Simulation summary

| Compound | Space group | Case | Theory | Theoretical band-gap energy [eV] | expt. |
|---|---|---|---|---|---|
| cubic Sr3AsSb | Pm-3m, #221 | external pressure of 1 GPa | HSE06 hybrid DFT | 0.87 | - |
| ferroelectric sodium nitrite | - | +1.6% strain along [001], no Poisson relaxation | BLYP+D3(BJ) | 2.32 | unstrained NaNO2 (Imm2): optical gap = 3.14 eV (293.15 K, optical absorption edge) |
| trigonal NbZr2S6 | P-3m1, #164 | external pressure of 3 GPa | r2SCAN+rVV10 | 0.00 | - |
| PbPdCo2O4 | P2/m | - | DFT (PBEsol) | 0.00 | - |
| monoclinic LiSbSe2 | Cm, #8 | +3% biaxial (001) strain at constant perpendicular cell length | PBE+D3 | 0.15 | - |
| GaB4P5 | Cm | +2.4% biaxial strain in the (001) plane | HSE06@PBE | 1.19 | - |
| tetragonal Ba2ZrTiO6 | P4/mmm, #123 | - | HSEsol | 3.12 | Ba2ZrTiO6 (alloy, Pm-3m): band gap = 3.3 eV (diffuse reflectance) |
| SmSI-type hafnium chloronitride | - | - | PBEsol0 | 3.90 | band gap = 3.5 eV (β, indirect, approximate) |